Calculated properties

## zircon-type HfSiO₄
DFT (r2SCAN) results
lattice parameter a: 6.556 angstrom
c: 5.966 angstrom
mass density: 7.009 g/cm^3
average nearest-neighbour interatomic distance: 1.704 angstrom
lab value: a = 6.572, c = 5.963 Å (zircon-type tetragonal, earlier structure determination), density = 6.97 g/cm³ (hafnon, calculated from X-ray cell, synthetic)

## moissanite-6H (SiC)
DFT (PBEsol) results
lattice parameter a: 3.078 angstrom
c: 15.10 angstrom
mass density: 3.223 g/cm^3
average nearest-neighbour interatomic distance: 1.885 angstrom
minimum distance from C to its nearest neighbors: 1.884 angstrom
first-shell C bond distance (max.): 1.893 angstrom
lab value: a = 3.081, c = 15.121 Å (6H polytype, single crystal, 300 K, single-crystal XRD), density = 3.2 g/cm³ (α (6H))